r2SCAN+rVV10 gives HgSiSe3 in P42/mnm a net magnetization of 0.00 Bohr magnetons per atom. r2SCAN+rVV10 predicts that Rb2ZrSnTe4 in C2/c (remark: without LO-TO splitting) has an ω_max(Γ) of 184 1/cm. hybrid DFT (HSE06) predicts that CuHgAlTe3 in C2221 has a calculated minimum direct energy gap of 1.29 eV and a theoretical density of 6.22 g/cc. PBEsol, Reuss's bound at 300 K gives Li3Tl7 in P63mc a BR (300 K, PBEsol) of 26.8 GPa. r2SCAN+rVV10, averaged at 300 K gives Al3BC3 in P63/mmc an average effective mass of holes of 1.32 m_0. r2SCAN+rVV10 predicts that Ra2H in P3m1 has a theoretical density of 5.56 g/cc, a ΔE vs. competing phases of 44 meV per atom, a cohesive energy of the solid of 2.13 eV atom⁻¹ and a density of states at the Fermi level of 0.42 per eV per atom. r2SCAN, for the best-conducting or the mean polarisation gives NiHg2In2 in Pn-3m a lowest plasmon energy ħω_p (highest-conductivity or averaged polarization) of 10.47 eV. hybrid DFT (HSE06) gives RbHS in P21/m a formation energy from the elements of -0.84 eV atom⁻¹. Measurements on RbHS (R-3m) find a formation enthalpy of -62.4 kcal/mol (298 K). DFT (r2SCAN) gives Sr6Si2NH in R-3 a formation energy from the elements of -0.59 eV atom⁻¹. DFT (r2SCAN) predicts that Cs3PO4 in Imm2 has a V/N of 22.4 A^3/atom. DFT (r2SCAN) predicts that La2Ni2I in P-1 has a bulk modulus K of 50 GPa. PBEsol, from the optical spectrum predicts that Lu2Rh3Pt in R-3m (wavelength: 633, thickness: 10) has a free-carrier plasma frequency ωp of 3.84 eV. hybrid DFT (HSE06) predicts that Pd2OCl2 in I41/amd has a formation energy from the elements of -0.62 eV atom⁻¹. PBEsol, quasi-harmonic to first order predicts that CaPd2As2 in I4/mmm has an orientationally averaged linear TEC α at room temperature (GGA-PBEsol) of 16.6 ppm/K, a PBEsol mean coefficient of linear thermal expansion (CLTE) between 300 and 1000 K of 17.2 ppm/K and a GGA-PBEsol mean Grüneisen coefficient at room temperature of 2.22. DFT (r2SCAN) predicts that beta-HgS in F-43m has a V/N of 26.0 A^3/atom. Experimentally, it has a volume of 25.05 Å³/atom (diffraction). DFT (r2SCAN) predicts that Ta2Se in P4/nmm has a V/N of 19.5 A^3/atom. Measurements on it find a volume of 18.67 Å³/atom (diffraction). DFT (r2SCAN) predicts that La2EuAl2O7 in I4/mmm (remark: the magnetic order is undecided) has a net magnetization of 0.57 Bohr magnetons per atom. PBEsol, Reuss's bound at 300 K gives Yb2InGe2 in P4/mbm a BR (300 K, PBEsol) of 58.3 GPa. DFT (r2SCAN) predicts that perovskite CaCoH3 has a net magnetization of 0.00 Bohr magnetons per atom. rev-vdW-DF2 gives LuCl3 in P63/mmc a V/N of 31.2 A^3/atom. DFT (r2SCAN) gives Mg3(BO3)2 in Pnnm a V/N of 9.3 A^3/atom. Experiment gives Mg3(BO3)2 (Pnnm) a volume of 9.29 Å³/atom (diffraction). derived from perturbation theory for the dielectric response (r2SCAN) predicts that Rb2ZrBr2Cl4 in I4/m has a highest principal index of refraction of 1.78 and a largest principal component of the Born dynamical charge on zirconium of 4.55 e. r2SCAN+rVV10 predicts that Na6LiP5O16 in Cc has a theoretical density of 2.48 g/cc and a cohesive energy of the solid of 4.98 eV atom⁻¹. an independent-particle absorption spectrum (r2SCAN+rVV10, shifted to HSE06's gap) predicts that 2H-LiNbS2 has an ion-clamped dielectric constant within the independent-particle approximation (IPA) of 11.23, a spread in the absorption edge across light polarizations of 0.24 eV and a calculated absorption onset offset E_onset − Eg of 0.85 eV.